Computed values

We ran HSE06+D3 on CdC₂S₂O₆F₆ (space group R3̄, No. 148) and found that its calculated bandgap energy is 7.17 eV. When AuSc₃O₆ (space group P1̄, No. 2) is calculated with r²SCAN, the calculated bandgap energy is 2.21 eV. We ran r2SCANh on Hg₂Cd₂ZnTe₅ (space group I4̄m2, No. 119) and found that its calculated bandgap energy is 0.90 eV. When Ba₈Ca₈CrMo₇F₅₆ (space group P1, No. 1) is calculated with r2SCAN+U, the calculated bandgap energy is 3.44 eV. We ran HSE on Al₂CTe (space group I4̄2d, No. 122) and found that its calculated bandgap energy is 1.38 eV. We ran r²SCAN on Zr2O (space group P42/mnm) (no spin) and found that its calculated bandgap energy is 0.00 eV. We ran HSE on GaTaO4 (space group Pnc2) and found that its calculated bandgap energy is 5.08 eV. Experiment gives GaTaO4 (P2/c) a band gap of 4.61 eV (powder, diffuse reflectance). We ran G0W0 with spin-orbit coupling on IrS₄ (space group P2₁/m, No. 11) and found that its calculated bandgap energy is 1.55 eV. When chalcopyrite MgGeAs₂ is calculated with G0W0 with spin-orbit coupling, the calculated bandgap energy is 1.63 eV. When HfZr₃O₈ (space group P1, No. 1) is calculated with evGW0, the calculated bandgap energy is 6.12 eV. We ran HSE on Cd₂SiS₄ (space group I4̄2m, No. 121) and found that its calculated bandgap energy is 3.17 eV. We ran HSE on HfCd₇Sb₁₆ (space group I222, No. 23) and found that its calculated bandgap energy is 0.00 eV.